Computed values

When orthorhombic titanium molybdenum sulfide (TiMoS5) (Pmn2_1) (at 3 gigapascals) is calculated with PBE, the cell volume per atom is 21.0 A^3/atom. We ran PBE on rorisite (CaFCl) (+3.6% biaxial strain parallel to (100)) and found that its cell volume per atom is 18.6 A^3/atom. In the lab, unstrained CaFCl (P4/nmm) shows a volume of 17.23 Å³/atom (diffraction). We ran optB88-vdW on tetragonal lanthanum tantalum oxide (LaTaO4) (I-4m2) (+0.5% strain applied along the [110] axis) and found that its cell volume per atom is 16.5 A^3/atom. Experiment gives unstrained LaTaO4 (Cmc21) a volume of 13.72 Å³/atom (diffraction). When VW2TaO8 (Cmm2) is calculated with PBEsol, the cell volume per atom is 10.9 A^3/atom. When monoclinic strontium tin sulfide (SrSnS2) (P2_1/c) is calculated with SevenNet-0 (machine-learned potential), the cell volume per atom is 27.6 A^3/atom. We ran PBEsol+D3(BJ) on 2H-CuAlO2 (P63/mmc) (+2.4% biaxial strain in the (0001) plane) and found that its cell volume per atom is 10.1 A^3/atom. In experiments on unstrained CuAlO2 (P63/mmc), the volume is 9.99 Å³/atom (diffraction). When cubic TiBaO3 (Pm-3m) is calculated with CHGNet 0.3.0 (machine-learned potential), the cell volume per atom is 13.2 A^3/atom. In the lab, it shows a volume of 12.86 Å³/atom (diffraction). We ran r2SCAN on InGaO3 (C2/m) (at 16 GPa) and found that its cell volume per atom is 10.5 A^3/atom. Experimentally, InGaO3 (P63/mmc) at ambient pressure has a volume of 11.42 Å³/atom (diffraction). We ran PBEsol on orthorhombic iron antimonide (FeSb) (Cmcm) (-1.6% biaxial strain parallel to (001)) and found that its cell volume per atom is 16.5 A^3/atom. When monoclinic AlB4N4Sb (Cm) is calculated with rev-vdW-DF2, the cell volume per atom is 13.7 A^3/atom. We ran r2SCAN+D3(BJ) on orthorhombic BrF3 (Cmc2_1) (+2% strain applied along the [001] axis) (remark: doubtful) and found that its cell volume per atom is 15.1 A^3/atom. When unstrained BrF3 (Cmc21) is measured, the volume is 16.07 Å³/atom (diffraction). We ran SevenNet-0 (machine-learned potential) on tetragonal AgScOS (I-4m2) and found that its cell volume per atom is 16.1 A^3/atom. We ran PBEsol on delta-MoN (P6_3mc) (+0.75% biaxial strain parallel to (0001)) and found that its cell volume per atom is 9.9 A^3/atom. As measured, unstrained MoN (P63mc) has a volume of 10.01 Å³/atom (diffraction). When hexagonal zirconium cobalt boride (ZrCo3B2) (P6/mmm) (+1% strain applied along the [11-20] axis) is calculated with r2SCAN, the cell volume per atom is 10.2 A^3/atom. Measurements on unstrained ZrCo3B2 (P6/mmm) find a volume of 10.39 Å³/atom (diffraction). We ran LDA on monoclinic SiSeBr2 (C2/m) and found that its cell volume per atom is 24.9 A^3/atom. When tetragonal potassium gadolinium iridium sulfide (KGdIr2S6) (P4/mmm) is calculated with PBE, the cell volume per atom is 20.5 A^3/atom.